1. trigonal TiSn4SSe9 in P3m1: r2SCAN+rVV10 ΔEf -0.62 eV atom⁻¹
2. Co4NiAl5 in P4/mmm: vdW-DF-C09 ΔEf -0.62 eV atom⁻¹
3. cubic Ru7Ir in Fm-3m: SevenNet-0 (machine-learned potential) bulk modulus B 281 GPa
4. cubic La2CaO4 in Fd-3m: PBEsol hole eff. mass (directional harmonic avg.) 2.337 m0, Voigt–Reuss–Hill shear modulus 35.90 GPa, E_Hill 95.85 GPa, elastic modulus C11 137.4 GPa, elastic modulus C12 76.69 GPa
5. β-BBO (barium borate), [0001] axis strained uniaxially by +1%: r2SCAN mean atomic volume 13.9 Å³/atom; vs observed: unstrained BaB2O4 (R3c): volume 13.85 Å³/atom (173 K, diffraction)
6. rhombohedral Ge3Si4C3 in R3m, ε = +4.5% along [11-20], all other strain components zero: PET-OMAD-S (machine-learned potential) E(ε) − E(0) 16.22 meV per atom, axial stress under uniaxial loading (tensile positive) 7.620 GPa
7. rhombohedral Sn3NO4F3 in R3: PBEsol mean atomic volume 16.7 Å³/atom
8. NbRu2Cu in P4/mmm: SCAN+rVV10 mean atomic volume 13.8 Å³/atom
9. AlB2-type chromium diboride: LDA transverse sound velocity vt of the polycrystalline aggregate 5.672 km s⁻¹, Debye temperature from elastic constants 974.5 K; vs observed: Debye temperature 545 K (calorimetric, low-temperature specific heat)
10. Sb4TeSe3Cl4 in P3m1, -1.6% biaxial strain in the (0001) plane: LDA mean atomic volume 26.7 Å³/atom
11. cubic RuScRb2O6 in Fm-3m: MS0 DOS within ~0.2 eV of EF 0.458 states/eV per atom
12. rhombohedral AlCu2Eu in R-3m: SevenNet-l3i5 (machine-learned potential) (remark: without LO-TO splitting) maximum zone-center phonon frequency (no LO-TO splitting) 301 cm⁻¹
13. orthorhombic Al2PAs in Pmn2_1: GFN1-xTB (tight binding) bulk modulus B 69 GPa
14. trigonal GaSc2F9 in P-3m1, ε = -3.6% along [0001], all other strain components zero: PBEsol (remark: doubtful) hole eff. mass (directional harmonic avg.) 3.016 m0
15. rhombohedral Au2Ta2C in R-3m: PBEsol DOS within ~0.2 eV of EF 0.510 states/eV per atom, Voigt–Reuss–Hill shear modulus 62.68 GPa, E_Hill 171.1 GPa, elastic modulus C11 267.8 GPa, elastic modulus C12 163.0 GPa, elastic modulus C13 180.6 GPa
16. Sc2Co2Ge3 in Cmcm: r2SCAN+rVV10 DOS within ~0.4 eV of EF 0.642 states/eV per atom